Simulation summary

InGaAlSbAs2 (Pm, #6); PET-OMat-S+D3(BJ) (machine-learned potential); formation energy per atom: -0.2 eV atom⁻¹
wurtzite BAs, biaxially strained by -2% in the (0001) plane; GFN1-xTB (tight binding); calculated largest E_g near the Fermi energy: 2.035 eV; calculated E_gap (HOMO-LUMO): 2.035 eV [observed: unstrained BAs (zincblende, F-43m): band gap 1.82 eV]
W2S3Se (Cm), sheet, 3 layers; PBE; m_h* (harmonic average over directions): 0.875 m_0
SnGeSi2O8 (C2, #5); PBE (remark: doubtful: the cell and its end members may not have kept one structure); E_mix (ref. GeSiO4 and SnSiO4, both F222): -1.382 meV atom⁻¹
Ba2YTaO6 (Fm-3m, #225), (1 1 0) slab, 6.0-Å-thick slab; PBE0@PBE; ionization potential: 6.5 eV
BN (F-43m), (110) surface, 8.9 Å film; HSE06; ionization potential: 7.6 eV
β-Si3N4 (P63/m), (0001) surface, 4.3 Å film; LDA; mean distance to the closest neighbouring atom: 1.662 Å; geometric slab thickness excluding atomic radii: 3.580 Å; minimum atomic pair distance r_min: 1.607 Å
La2YScO6 (R3, #146); HSE06; calculated electronic band gap: 6.0 eV
BaSrHf2O6 (I-42m), (100) surface, 5.9 Å film; PBE; surface formation energy: 1.0 J m-2
thortveitite-type In2Ge2O7 (C2/m, #12), (1 1 0) slab, 15.9-Å-thick slab; BLYP; electron affinity: 5.8 eV
Ga2TeSe, two-dimensional crystal; PBEsol (remark: doubtful); ionization potential: 5.5 eV
InGaN2 (P3m1), (11-20) surface, 8.3 Å film; HSE06@PBE; calculated electronic band gap: 1.8 eV [observed: In0.5Ga0.5N (alloy, wurtzite, P63mc): band gap 1.75 eV (film, 295 K, optical absorption)]